Calculated properties

LaGa2 (P6/mmm), (11-20) biaxial strain, ε = -1.2%
functional: PET-MAD-S 1.6 (machine-learned potential)
mean atomic volume: 23.2 Å³ per atom
experimental value: unstrained LaGa2 (P6/mmm): volume 23.72 Å³/atom (293 K, diffraction)

KPbTa2O6 (Fm-3m), +2% uniaxial strain along [110]
functional: PBEsol
mean atomic volume: 13.0 Å³ per atom

In4Al3P5As2 (R3m), under 4 GPa pressure
functional: CHGNet 0.3.0 (machine-learned potential)
mean atomic volume: 23.0 Å³ per atom

Ba2Sc2O5 (P4/mmm), under 6 GPa pressure
functional: r2SCAN
mean atomic volume: 15.0 Å³ per atom

Na2SrCdSb2 (P-4m2)
functional: HSE06
mean atomic volume: 32.7 Å³ per atom

SrCu2Se4 (I41/a), +1.2% biaxial strain in the (001) plane
functional: PET-OMat-S (machine-learned potential)
mean atomic volume: 26.0 Å³ per atom

Ti2Ir2Co2ZnGa (P-4m2)
functional: PBEsol
mean atomic volume: 13.1 Å³ per atom

Ba2OSe (P4/nmm)
functional: r2SCAN
mean atomic volume: 29.6 Å³ per atom

CsAuTeSe2 (C2/c)
functional: PBEsol+D3
mean atomic volume: 29.6 Å³ per atom

Ti2Co4GaAl (P4/mmm), P4/mmm site ordering, fraction of unlike pairs = 100%
functional: PET-OMat-S (machine-learned potential)
mean atomic volume: 12.3 Å³ per atom

RuPdGe2Si2 (R-3m)
functional: SevenNet-l3i5 (machine-learned potential)
mean atomic volume: 16.6 Å³ per atom

CdPd2Zn (Fm-3m)
functional: PBEsol
mean atomic volume: 15.2 Å³ per atom

Nb2PtPd3 (Pmm2)
functional: PBEsol
mean atomic volume: 15.3 Å³ per atom

Sn2NbVO8F2 (Cm)
functional: HSE06
mean atomic volume: 16.1 Å³ per atom

TiSnPtSe6 (P3m1), +1% uniaxial strain parallel to [1-100]
functional: r2SCAN+D3(BJ)
mean atomic volume: 23.3 Å³ per atom

SrCu4Sn2 (I4/mcm), -1.2% biaxial strain in the (001) plane
functional: r2SCAN
mean atomic volume: 18.2 Å³ per atom

Ga3Sn5 (Pmmm)
functional: LDA
mean atomic volume: 23.0 Å³ per atom

Ti2Au2AlGa (P-4m2)
functional: r2SCAN
mean atomic volume: 18.5 Å³ per atom

LaSiTe3 (P-31m)
functional: HSE06+D3
mean atomic volume: 37.3 Å³ per atom

silver copper sulfide (Ima2)
functional: r2SCAN+D3(BJ)
mean atomic volume: 18.7 Å³ per atom
experimental value: AgCuS (Pmc21): volume 17.63 Å³/atom (120 K, diffraction)

Zr4CdC2As (P-6m2)
functional: PBEsol
mean atomic volume: 17.0 Å³ per atom

BaNiSn2 (Cmcm)
functional: HISS
mean atomic volume: 25.7 Å³ per atom

NiPd8In5 (Amm2)
functional: PBEsol
mean atomic volume: 16.1 Å³ per atom

WNi4Ag3 (I4/mmm)
functional: r2SCAN+rVV10
mean atomic volume: 13.4 Å³ per atom

cadmium gallate (R3m)
functional: HSE06
mean atomic volume: 11.4 Å³ per atom

TaW3S7Te (P3m1), -1.5% uniaxial strain along [11-20]
functional: r2SCAN+D3(BJ)
mean atomic volume: 18.9 Å³ per atom

HgBrI (Cmc21)
functional: rev-vdW-DF2
mean atomic volume: 35.8 Å³ per atom

rhenium diboride (P6_3/mmc)
functional: r2SCAN
mean atomic volume: 8.9 Å³ per atom

V6GaIr (Pm-3)
functional: r2SCAN
mean atomic volume: 13.5 Å³ per atom

Pt7Ni (Fm-3m), -3% uniaxial strain along [111]
functional: HSE06
remark: doubtful
mean atomic volume: 14.7 Å³ per atom

niobium pentoxide (Pmma), (001) biaxial strain, ε = -1%
functional: PBEsol
mean atomic volume: 12.2 Å³ per atom
experimental value: unstrained Nb2O5 (C2/c): volume 11.91 Å³/atom (diffraction)

Ca2Au4GaGe3 (P-4m2), under 2 GPa pressure
functional: r2SCAN
mean atomic volume: 19.9 Å³ per atom